TaSiC2 (space group P63mc) / PBEsol / mean atomic volume: 12.2 Å3/atom
trigonal B$_{2}$NP (space group #156), +1% uniaxial strain parallel to [1-100] / PBEsol / mean atomic volume: 8.8 Å3/atom
trigonal NbMoN$_{2}$ (space group #164) / r2SCAN / mean atomic volume: 10.4 Å3/atom
monoclinic GeTe$_{2}$O$_{6}$ (space group #14) / PBE / mean atomic volume: 15.8 Å3/atom [expt.: volume 14.81 Å³/atom (293 K, diffraction)]
monoclinic SnPtSe$_{4}$ (space group #12) / PBE+D3(BJ) / mean atomic volume: 22.9 Å3/atom
PbCdSe2 (space group P3m1) / PBE / mean atomic volume: 35.1 Å3/atom
monoclinic Ga$_{5}$P$_{2}$As$_{3}$ (space group #8) / PET-MAD-S 1.6+D3(BJ) (machine-learned potential) / mean atomic volume: 21.4 Å3/atom
hexagonal NbWCo$_{4}$ (space group #187) / PET-OMat-S (machine-learned potential) / mean atomic volume: 12.4 Å3/atom
orthorhombic TaMoSn$_{2}$S$_{8}$ (space group #25) / r2SCAN+D3(BJ) / mean atomic volume: 21.1 Å3/atom
monoclinic GeSiN$_{2}$O (space group #9), ε$_{biax}$ = +3% in the (010) plane / PBEsol / mean atomic volume: 13.5 Å3/atom
Pb2NCl (space group R-3m) / SevenNet-0 (machine-learned potential) / mean atomic volume: 23.4 Å3/atom
SnS2 (space group Fd-3m) / PBE+D3 / mean atomic volume: 23.5 Å3/atom
CaY2CrO6 (space group R-3), at 4 GPa / PET-OMat-S (machine-learned potential) / mean atomic volume: 12.7 Å3/atom
tetragonal CsAgF$_{3}$ (space group #140), ε$_{biax}$ = +1.6% in the (001) plane / WC / mean atomic volume: 17.6 Å3/atom [expt.: unstrained CsAgF3 (I4/mcm): volume 17.94 Å³/atom (diffraction)]
monoclinic Cd$_{2}$SSe (space group #8), 50% unlike-species pairs, Cm ordering / PET-OMAD-S (machine-learned potential) / mean atomic volume: 26.4 Å3/atom
tetragonal TaWCo$_{6}$ (space group #123), ε$_{biax}$ = -2.4% in the (001) plane / PBEsol / mean atomic volume: 11.1 Å3/atom
tetragonal LaTi$_{2}$TaO$_{8}$ (space group #119) / PBEsol+U / mean atomic volume: 13.1 Å3/atom
orthorhombic RbYOSe (space group #25) / MACE-MPA-0 (machine-learned potential) (remark: doubtful: it relaxed to a cell whose proportions differ from the given one's by over 8%) / mean atomic volume: 30.5 Å3/atom
Cr3In2 (space group R-3m) / PBE / mean atomic volume: 16.4 Å3/atom
monoclinic PbTeO$_{3}$ (space group #11), -1% uniaxial strain parallel to [010] / r2SCAN+rVV10 / mean atomic volume: 17.0 Å3/atom [expt.: unstrained PbTeO3 (C2/c): volume 17.79 Å³/atom (diffraction)]
cubic Y$_{3}$TlZnP$_{4}$ (space group #215), +1.6% uniaxial strain parallel to [111] / PBE / mean atomic volume: 30.3 Å3/atom
tetragonal Ga$_{2}$Ru (space group #123) / PBEsol / mean atomic volume: 16.6 Å3/atom
Hf2CoCuSn2 (space group P3m1) / PET-OMat-S (machine-learned potential) / mean atomic volume: 18.5 Å3/atom
orthorhombic Pb$_{2}$HfTiO$_{6}$ (space group #25) / PBEsol / mean atomic volume: 13.3 Å3/atom